| Compound | Symmetry | Case | Functional | Calculated band-gap energy [eV] | experiment |
|---|---|---|---|---|---|
| ordered Zn0.5Cd0.5S0.5Se0.5 | Cm | +1% biaxial strain in the (001) plane, other dimensions held | HSE06 hybrid DFT | 2.09 | Zn0.5Cd0.5S0.5Se0.5 (wurtzite, P63mc): band gap = 2.45 eV (film, 300 K, optical transmission) |
| K3RbBeP2 | R3m | - | HSE06 hybrid DFT | 1.80 | - |
| wulfenite (PbMoO4) | I41/a | - | HSE06 hybrid DFT | 3.75 | - |
| YNi2GeSb | I4mm | - | HSE06 hybrid DFT | 0.00 | - |
| AgGaSe2 | P-4m2 | +2.4% uniaxial strain along [110] | WC | 0.00 | unstrained AgGaSe2 (I-42d): band gap = 1.83 eV |
| W2P3 | P63/mmc | - | rVV10 | 0.00 | - |
| InO | I4/mmm | at 2 GPa | HSE06 hybrid DFT | 1.79 | - |
| RbBaSrO6Br | R3m | on the lattice of RbBaSrO6I | HSE06 hybrid DFT | 2.54 | - |
| Be3Zn3SeTe5 | P3m1 | - | r2SCAN+SOC | 1.19 | - |
| Hf2ZrSnSe2S6 | Cm | - | HSE06 hybrid DFT | 0.48 | - |
| YGaN2 | P2/m | - | r2SCAN+D3(BJ)-ATM | 1.33 | - |
| ordered Hf0.5Zr1.5Cu | P4mm | - | HISS | 0.00 | - |
| MgCdPbSiPAs3 | P1 | - | HSE06 hybrid DFT | 0.94 | - |
| AuNiO2 | P63/mmc | - | HSE12s | 0.00 | - |
| CaCd2GeSi | I4mm | - | HSE06 hybrid DFT | 0.00 | - |
| AgCd2AlTe4 | I-42m | +3% biaxial strain in the (001) plane | DD-RSH-CAM | 1.84 | - |
| Ca2ZnO2ClBr | I4mm | on the lattice of Sr2ZnO2ClBr | GGA-PBEsol | 1.76 | - |
| Ag7Pt | Fm-3m | on the lattice of Rh7Pt | DFT-LDA | 0.00 | - |
| Sc4Se3SCl4 | Fmm2 | -1% biaxial strain in the (001) plane | DD-RSH-CAM | 3.00 | - |
| GaAl3N3P | Cm | +3% biaxial strain in the (010) plane, other dimensions held | DFT-LDA | 0.00 | - |
| CaMgSi | P4/nmm | - | r2SCAN meta-GGA | 0.22 | CaMgSi (Pnma): band gap = 0.26 eV (photoemission) |
| Ta2AuAl | Cmm2 | on the lattice of Ta2AuZn | r2SCAN meta-GGA | 0.00 | - |
| TaW2MoSi8 | Pmmm | - | HSE06 hybrid DFT | 0.00 | - |
| W2S | P4/nmm | - | HSE06+D3(BJ) | 0.00 | - |
| K3Sc3Se2STe3 | Cm | - | TASK | 1.74 | - |
| wolframite-type GaTaO4 | P2/c | +1.2% biaxial strain in the (001) plane | GW (G0W0@HSE06) | 5.80 | unstrained GaTaO4 (P2/c): band gap = 4.61 eV (powder, diffuse reflectance) |
| Cs2CaCl2I2 | I4/mmm | +3% uniaxial strain along [100] | GGA-PBEsol | 4.29 | - |
| MgAg2ZrSe4 | I-42m | - | LAK | 1.87 | - |
| CaMgSn | F-43m | - | DD-r2SCANH | 1.10 | - |
| SnO | Pmn21 | - | HSE06 hybrid DFT | 2.09 | SnO (P4/nmm): band gap = 0.7 eV |
| Pb4SnSe2Te3 | R3m | - | DFT-LDA | 0.34 | - |
| Ca4PBiBrCl | P2/m | - | GGA-PBEsol | 0.57 | - |